1. tin bismuth telluride Sn₃BiTe₄ (R3̄m), neutral O interstitial (Oᵢ), cell size N_atoms = 32: hybrid DFT (HSE06) density of states within about 0.4 eV of the Fermi level 0.315 states/eV per atom
2. TaSi4C5 (P3m1), Sb substituting for Ta, 1 in 4: r²SCAN-L density of states within about 0.4 eV of the Fermi level 0.195 states/eV per atom
3. Sn3Ge8Si3 (Cm), Ga substituting for Ge (site 5 of 8), 1 in 16: PET-MAD-S 1.6 (machine-learned potential) substitution energy -0.24 eV
4. copper aluminum diselenide (P4₂/m), neutral Al-on-Se antisite defect (AlSe), cell size N_atoms = 32: DD-RSH-CAM (remark: doubtful) calculated widest gap near the Fermi level 1.472 eV; vs observed: undoped CuAlSe2 (I-42d): band gap = 2.65 eV
5. intermetallic CaPd₃Au (Imma), neutral Pd vacancy (VPd) (next to 2 Au, 1 Ca and 6 Pd), 30 atoms per supercell, pure elements as reference: DFT (r2SCAN) formation energy 0.92 eV
6. cadmium aluminum chloride CdAlCl₄ (P1̄), free-standing 2D crystal, 2-layer: mBEEF ionization energy 6.90 eV
7. CuNb2Se6 (C2/m), sheet, 2 layers: vdW-DF-cx work function 5.18 eV
8. Ti4Al7Ge (C2), far pair: DFT (r2SCAN) density of states within about 0.4 eV of the Fermi level 0.464 states/eV per atom, interaction energy of the pair (negative for attraction) 0.096 eV
9. CaIr2SiGe (I4mm), neutral Si-on-Ge antisite, 25-atom cell: MS1 density of states within about 0.4 eV of the Fermi level 0.289 states/eV per atom
10. wolframite indium tantalate (P2/c), Hg replacing In (HgIn), substituted fraction x = 1/8: EV93 net spin moment of the cell 0.997 μB, largest spin moment on one atom 0.205 μB
11. intermetallic Ta₇Mo(100) surface (I4/mmm), 11.5 Å thick film: DFT (LDA) density of states within about 0.2 eV of the Fermi level 1.218 states/eV per atom
12. rock-salt plutonium monoantimonide(001) surface, 12.3 Å thick film: mTASK density of states within about 0.2 eV of the Fermi level 1.600 states/eV per atom, spin polarisation near the Fermi level 91.87 %, largest spin moment on one atom 5.200 μB
13. lithium palladium iodide Li₂PdI₆, Mg replacing Li (MgLi) in a sheet, substituted fraction x = 1/8: HISS ionization energy 5.98 eV
14. germanium monosulfide, Cu replacing Ge (CuGe) in a sheet, substituted fraction x = 1/16: hybrid DFT (HSE06) calculated widest gap near the Fermi level 2.353 eV, calculated gap between filled and empty levels 0.739 eV, net spin moment of the cell 1 μB, largest spin moment on one atom 0.391 μB
15. titanium tantalum copper germanide TiTaCu₂Ge₄ (P4mm), neutral Ta-on-Cu antisite defect (TaCu), cell size N_atoms = 32: mBEEF density of states within about 0.4 eV of the Fermi level 0.317 states/eV per atom
16. gallium aluminum phosphide GaAl₂P₃ (C222₁), (110) facet, 15.5 Å thick film: DFT (r2SCAN) calculated band gap 1.23 eV